Simulation summary

γ-germanium(IV) nitride, -1% uniaxial deformation along [001] | hybrid DFT (HSE06) (remark: without LO-TO splitting) | highest optical phonon frequency at Γ: 882 1/cm [experimental value: unstrained Ge3N4 (Fd-3m): highest zone-centre phonon = 854 cm⁻¹ (polycrystal, Raman)]
Zn₂MgSe₃ (No. 36) | DFT-PBEsol | unit-cell edge length a: 12.18 angstrom | b: 7.030 angstrom | c lattice constant: 6.617 angstrom | ρ: 4.597 g/cc | avg. NN distance r_NN: 2.463 angstrom | Zn–neighbour distance averaged over the 4 closest atoms: 2.443 angstrom
SnAg₅ (No. 5) | hybrid DFT (HSE06) (remark: doubtful: this method may have relaxed the cell to another structure than the given one) | min. optical phonon freq. at Γ (imag. as negative): 59.48 1/cm
InAs (indium(III) arsenide) (No. 136) | DFT (r2SCAN) | calculated VBM–CBM gap: 0.20 eV [experimental value: InAs (sphalerite, F-43m): band gap = 0.36 eV (at Γ)]
BeNaSb (No. 194) | DFT (LDA) | volume per atom: 21.6 Å³ per atom [experimental value: volume = 23.10 Å³/atom (diffraction)]
Zr₃ON (No. 148) | SevenNet-l3i5 (machine-learned potential) | K_0: 215 GPa
In₂Ga₃As₄Sb (No. 160) | DFT-PBEsol | K_0: 57 GPa
AlGa₃N₃As (No. 8) | DFT (r2SCAN) | ρ: 5.437 g/cc | avg. NN distance r_NN: 2.006 angstrom | unit-cell edge length a: 11.14 angstrom | b: 3.365 angstrom | c lattice constant: 5.851 angstrom | lattice parameter β (conventional cell): 100.4 °
ferroelectric orthorhombic zirconium oxide, (010) biaxial strain, ε = +1% | DFT-PBEsol (remark: without LO-TO splitting) | highest optical phonon frequency at Γ: 708 1/cm [experimental value: unstrained ZrO2 (monoclinic, P21/c): highest zone-centre phonon = 753 cm⁻¹ (powder, Raman spectroscopy)]
Al₂Ni₃Ca (No. 191), under 8 GPa pressure | hybrid DFT (HSE06) | calculated VBM–CBM gap: 0.00 eV
Ga2Se3S2 (Cm) | rVV10 | hole effective mass (harmonic mean over directions): 0.348 m0 | ω_max(Γ) of the simulation cell: 319.5 1/cm
ZrLiRbF₆ (No. 149) | hybrid DFT (HSE06) | K_0: 24 GPa
LiKS (No. 129) | PET-OMAD-S (machine-learned potential) | single-crystal elastic constant C44: 16.11 GPa | ω_max(Γ) of the simulation cell: 403.9 1/cm | ν_H: 0.242 | longitudinal wave speed c_L in a polycrystal: 5.079 km s⁻¹ | transverse sound velocity v_t of the polycrystalline aggregate: 2.964 km s⁻¹ | Debye characteristic temperature from elastic data: 354.9 K
HfAlS (P4/nmm) | rev-vdW-DF2 | near-Fermi-level density of states (DOS, window half-width ≈ 0.2 eV): 0.340 states/eV per atom
Ti₄As₅ (No. 87) | r²SCAN+SOC | volume per atom: 18.6 Å³ per atom
Rb₂H₂Te (No. 15), (100) biaxial strain, ε = -0.8% | hybrid DFT (HSE06) | calculated VBM–CBM gap: 3.72 eV
In3O4I (P4/mmm), on the lattice of Bi3O4I | LAK | near-Fermi-level density of states (DOS, window half-width ≈ 0.2 eV): 0.103 states/eV per atom
Al₂Mg₂Ca (No. 139) | hybrid DFT (HSE06) (remark: doubtful: the cell is unstable against strain in DFT) | single-crystal elastic constant C11: 28.71 GPa | single-crystal elastic constant C12: 69.44 GPa | single-crystal elastic constant C13: 22.12 GPa | single-crystal elastic constant C33: 113.4 GPa | single-crystal elastic constant C44: 39.39 GPa
TiCu (Pmmm), on the lattice of TiIr | optB88-vdW | near-Fermi-level density of states (DOS, window half-width ≈ 0.4 eV): 1.215 states/eV per atom | spin polarization near the Fermi level: 10.68 % | max. atomic spin moment m_s: 0.679 μ_B
AlCdSiN₃ (No. 4) | HSEsol | calculated VBM–CBM gap: 3.36 eV
ZnMg₂PbSeTe₃ (No. 38) | hybrid DFT (HSE06) | calculated minimum direct band gap: 1.573 eV | hole effective mass (harmonic mean over directions): 0.363 m0 | Hill-averaged shear modulus G_H: 20.83 GPa | isotropic Young's modulus in the Voigt–Reuss–Hill (VRH) scheme: 53.67 GPa | ν_H: 0.288 | longitudinal wave speed c_L in a polycrystal: 3.406 km s⁻¹
B4 magnesium selenide, (101̄0) biaxial strain, ε = -1.5% | LMBJ | calculated VBM–CBM gap: 4.02 eV [experimental value: unstrained MgSe (zinc blende, F-43m): band gap = 4.05 eV (300 K)]
Ti₃SeS (No. 63), fixed Zr₃SeS cell | DFT (r2SCAN) (remark: without LO-TO splitting) | highest optical phonon frequency at Γ: 381 1/cm
Na2YSbSe4 (P2/m) | DFT-PBEsol | static dielectric constant ε_0: 29.0